DFT results

Compound  Symmetry  System  Theory  Remark  Result  experiment
BaCa3Pd  Pm-3m  Ni(Pd) defect, 1 of 8 replaced  r2SCAN+rVV10  -  DOS near E_F (about ±0.4 eV) 0.843 states/eV per atom  -
BaSn5Te6  C2/m  -  r²SCAN  -  unit cell dimension a 8.028 angstrom; unit cell dimension b 13.77 angstrom; c lattice constant 7.952 angstrom; ρ_calc 5.990 g/cc; mean nearest-neighbour distance 3.140 angstrom; angle between the a and c axes of the conventional cell 109.3 degrees  -
As5P  Aem2  -  LDA  -  lowest zone-centre optic mode frequency (negative when imaginary) 16.62 cm^-1  -
zinc metastannate  Pnma  -  DSH  -  calculated band gap 3.82 eV  ZnSnO3 (R-3): band gap 3.7 eV (powder, optical absorption)
HfNiGe (110) surface  F-43m  12.3 Å slab  HSE03  -  VBM depth below vacuum 4.13 eV  -
ordered GaAs0.8Sb0.2  I-4m2  -  r²SCAN  -  formation energy from the elements -0.39 eV per atom  -
K3NaMo2O8  P-3m1  neutral O vacancy (2-fold site), 42-atom cell  MS0  doubtful  calculated largest energy gap near the Fermi level 2.567 eV  -
FePd2Cu (100) surface  I4/mmm  7.8 Å slab  TASK  -  DOS near E_F (about ±0.2 eV) 0.552 states/eV per atom; DOS spin polarization near E_F -61.47 %; maximum atom-resolved spin moment 3.651 μB  -
NbSn3S8  P2/m  isolated sheet, 1 ML  r2SCAN+D3(BJ)  -  mean nearest-neighbour distance 2.522 angstrom; thickness between the outermost atoms 3.032 angstrom; unit cell dimension a 3.580 angstrom; unit cell dimension b 12.82 angstrom  -
TaOCl2Br  C2/m  neutral v(Ta) defect, 30-atom supercell  LDA  doubtful: the moment doesn't fit the electron count, so bands are partly filled on this k-mesh  calculated largest energy gap near the Fermi level 1.558 eV; calculated occupied-unoccupied gap 0.000 eV  -
Au3Ag  I4/mmm  Li(Au) defect (site 1 of 2), 1 of 24 replaced  r²SCAN  -  unit cell dimension a 4.099 angstrom; c lattice constant 8.262 angstrom; average distance from the dopant site to its 12 nearest neighbors 2.871 angstrom; lattice volume change on a per-atom basis -0.685 %  -
BaSrAgSb  F-43m  Bi(Sb) defect, 1 of 8 replaced  B3LYP  -  calculated largest energy gap near the Fermi level 0.989 eV; calculated occupied-unoccupied gap 0.989 eV  -
Rh3CoGa4  P4/mmm  -  PBEsol  -  v_t (polycrystal) 2.797 km s⁻¹; elastic Debye temperature θ_D 397.4 K  -
Li14Cu2O9  P-3  -  PET-OMat-S (machine-learned potential)  -  elastic constant C44 38.80 GPa; max. Γ phonon freq. (computed cell) 624.4 cm^-1; isotropic Poisson ratio (VRH) 0.286; longitudinal sound velocity v_l (polycrystalline) 7.195 km s⁻¹; v_t (polycrystal) 3.939 km s⁻¹; elastic Debye temperature θ_D 623.9 K  -
CrWN2  Cm  Nb(W) defect, 1 of 8 replaced  r²SCAN  -  DOS near E_F (about ±0.4 eV) 0.342 states/eV per atom; DOS spin polarization near E_F 1.39 %; total spin moment per cell 0.249 μB; maximum atom-resolved spin moment 2.921 μB  -
MgPt2In  I4/mmm  -  PET-OMat-S (machine-learned potential)  without LO-TO splitting  highest-frequency Γ mode without LO–TO splitting 270 cm^-1  -